Calculated properties

| Formula | Space group | Case | Method | Remark | Result | lab value |
|---|---|---|---|---|---|---|
| CoNiTe4 | C2/m, #12 | - | PBEsol | - | shortest distance between two atoms 2.513 Å | - |
| LaPt2Ge | Cmcm, #63 | (100)-oriented surface, 10.2 Å thick film | r2SCAN | - | mean distance to the nearest neighbour 2.598 Å; distance between the film's outermost nuclei 8.771 Å; shortest distance between two atoms 2.406 Å | - |
| Ir3Ga2Al | P4/mmm, #123 | In substitutional on Ga, substitution level 1/8 | HSE06 | doubtful: the average over energy may be far from the value at the Fermi level itself, and can even change the other way | density of states within about 0.4 eV of the Fermi level 0.195 states/eV per atom | - |
| GaAlNP | Pmc2_1, #26 | (110)-oriented surface, 15.2 Å thick film | HSE06 | - | electron affinity 3.9 eV | - |
| Ga4BP4Sb | - | (11-20) slab, slab thickness of about 8 Å, indexed in the ordered cell, P atoms nearest the surface replaced with N | HISS | - | calculated band gap 1.0 eV | - |
| ScNi2Pt2Au | Imm2 | - | HSE06 | - | energy of formation -0.6 eV per atom | - |
| SnC2N2S2 | P-1, #2 | As substitutional on S (site 1 of 2), substitution level 1/8 | LDA | - | net spin moment of the cell 0.999 μB; largest spin moment on one atom 0.282 μB | - |
| cotunnite PbCl2 | Pnma | - | r2SCAN | - | volume 27 Å³ per atom | volume = 25.91 Å³/atom (diffraction) |